First-principles data

HSE06 gives CdS (space group R3m) (+3% uniaxial strain along [1-100]) a volume of 26 Å³ per atom. As measured, unstrained CdS (F-43m) has a volume of 24.81 Å³/atom (diffraction).
SevenNet-0 (machine-learned potential) gives La2NAs (space group P4/nmm) a volume of 25 Å³ per atom.
PET-OMat-S (machine-learned potential) gives V2Fe3Al (space group P4/mmm) a volume of 12 Å³ per atom.
PBEsol+D3(BJ)-ATM predicts that VZnGa (space group P6_3/mmc) (1.5 GPa) has a volume of 13 Å³ per atom.
optB86b-vdW predicts that RuAgCu2 (space group P2/m) has a volume of 14 Å³ per atom.
GGA-PBEsol predicts that Ti4Mn3Fe (space group P4/mmm) ((100) in-plane biaxial strain of +1%) has a volume of 13 Å³ per atom.
MACE-MPA-0 (machine-learned potential) gives Ca4Ir2Pt2AlGa (space group C2) a volume of 21 Å³ per atom.
SevenNet-0 (machine-learned potential) gives MgGa2GeO6 (space group R3) a volume of 10 Å³ per atom.
PET-MAD-S 1.6+D3(BJ) (machine-learned potential) gives tetrachloromethane (CCl4) (space group Fdd2) a volume of 26 Å³ per atom.
rVV10 predicts that C2H8FN4O4P (space group Cc) has a volume of 9 Å³ per atom. Experimentally, C2H8FN4O4P (Cc) has a volume of 9.40 Å³/atom (120 K, diffraction).
PET-MAD-S 1.6 (machine-learned potential) predicts that PbAl2S4 (space group I422) has a volume of 23 Å³ per atom.
PET-OMat-S (machine-learned potential) predicts that ordered Si0.5Ge0.25Sn0.25 (space group P2/m) ((010) in-plane biaxial strain of +1.5%) has a volume of 25 Å³ per atom.
MACE-MPA-0 (machine-learned potential) predicts that MgCoIrSn (space group F-43m) ((110) in-plane biaxial strain of -1.5%) has a volume of 15 Å³ per atom.
r²SCAN predicts that ScAgCd2 (space group Fm-3m) has a volume of 20 Å³ per atom.
LDA gives L10 iron platinum a volume of 13 Å³ per atom. In the lab, it shows a volume of 13.80 Å³/atom (diffraction).
PET-MAD-S 1.6 (machine-learned potential) predicts that Cu2Ge2PBi3 (space group C2) has a volume of 26 Å³ per atom.